At the RPBE level, 6H-B Ba3NiSb2O9 shows a V/N of 14.9 Å³/atom. Experiment gives it a volume of 14.15 Å³/atom (diffraction).
At the vdW-DF-cx level, Bi4Ge3O12 [I-43d] shows a V/N of 15.2 Å³/atom. When it is measured, the volume is 15.22 Å³/atom (diffraction).
At the revPBE+D3 level, SnNb2O6 [C2/c] shows a V/N of 13.0 Å³/atom. As measured, it has a volume of 12.87 Å³/atom (diffraction).
At the DFT (PBEsol) level, hexagonal Pd2Ge shows a V/N of 14.7 Å³/atom.
At the PBE+D3 level, Cs2KMnF6 [Fm-3m] shows a V/N of 18.9 Å³/atom.
According to vdW-DF-cx, the potassium copper gallium selenide K2CuGa3Se6 [No. 15] has a V/N of 26.1 Å³/atom. Experimentally, it has a volume of 26.18 Å³/atom (293 K, diffraction).
According to HSEsol, Ni3Ti-type HfPd3 has a V/N of 15.3 Å³/atom. Experiment gives it a volume of 15.57 Å³/atom (diffraction).
According to r²SCAN0, monoclinic SmNbO4 has a V/N of 12.7 Å³/atom.
According to DFT (LDA), Ca3Fe2Si3O12 [No. 230] has a V/N of 10.5 Å³/atom. Measurements on Ca3Fe2Si3O12 (Ia-3d) find a volume of 10.97 Å³/atom (293 K, diffraction).
At the HSEsol level, KYbSiS4 [No. 4] shows a V/N of 23.8 Å³/atom. When it is measured, the volume is 24.10 Å³/atom (298 K, diffraction).
According to DFT (PBE), monoclinic GaTe [C2/m] has a V/N of 34.4 Å³/atom. As measured, it has a volume of 29.94 Å³/atom (diffraction).
At the PET-OMat (a learned potential that was trained on PBE), at its own relaxed structure and not DFT's level, the cobalt iron silicide Co2FeSi [No. 225] shows a V/N of 11.1 Å³/atom.